Task: estimate the AM05 result for Nb₃Ta₄ [P6/mmm, No. 191].
Answer: mean density of states in a window of roughly ±0.4 eV centred on E_F 0.988 states/eV per atom

Task: estimate the HSE06 result for ordered CuAlTeSe₀.₅S₀.₅ [P1, No. 1].
Answer: formation enthalpy -0.68 eV/atom

Q: What does r2SCAN give for CsGaBr3 [C2/m]?
A: The minimum optical phonon frequency ω_min at the Γ point (imaginary modes negative) is 28.19 cm^-1, the average high-frequency dielectric constant is 2.850 and the n_avg (long-wavelength limit, mean over directions) is 1.688.

Q: What does MACE-MPA-0 (machine-learned potential) give for NiSr₂O₂F₂ [I4/mmm, No. 139]?
A: The incompressibility is 69 GPa.

Q: What does HSE06 give for rutile-type ZrO2 [P42/mnm] (remark: without LO-TO splitting)?
A: The top zone-centre optical mode is 787 cm^-1.
Experiment gives ZrO2 (monoclinic, P21/c) a highest zone-centre phonon of 753 cm⁻¹ (powder, Raman spectroscopy).

Task: estimate the PBEsol result for ZrTiN2 [C2/m].
Answer: volume 10.7 Å^3/atom

Task: estimate the r2SCAN result for Cd2SSe [R3m] (+3% biaxial strain in the (0001) plane).
Answer: total energy per atom referenced to zero strain 12.86 meV atom⁻¹ and half-trace of the in-plane stress tensor (compression negative) 2.634 GPa

Task: estimate the rVV10 result for SnPtS2Se2 [C2/m] (-0.8% uniaxial strain along [001]).
Answer: calculated smallest valence-to-conduction band gap at the same k-point 0.913 eV

Q: What does r2SCAN give for CoYLa [Immm, No. 71] (under 4 GPa pressure)?
A: The lattice parameter a is 3.545 Å, the lattice parameter b is 6.945 Å, the unit-cell edge length c is 11.70 Å, the ρ is 6.614 g/cm³, the average nearest-neighbor distance ⟨d_NN⟩ is 2.627 Å and the smallest first-neighbour distance of cobalt is 2.542 Å.

Q: What does r2SCAN give for tetragonal SrC₂ (under biaxial strain of +1% in the (100) plane, other dimensions fixed)?
A: The average nearest-neighbor distance ⟨d_NN⟩ is 1.775 Å, the smallest first-neighbour distance of strontium is 2.812 Å and the longest Sr–neighbour distance in the first coordination sphere is 2.984 Å.

Task: estimate the PBEsol+DMFT result for SnCo₄Y [Cmmm, No. 65].
Answer: largest long-lived d-shell local moment in the paramagnetic state 0.816 μB, largest instantaneous d-shell moment m_inst 1.598 μB and quasiparticle mass renormalisation 2.412

Task: estimate the r2SCAN result for Al₂GaNiCu₂Ti₃ [Amm2, No. 38].
Answer: mean density of states in a window of roughly ±0.2 eV centred on E_F 0.569 states/eV per atom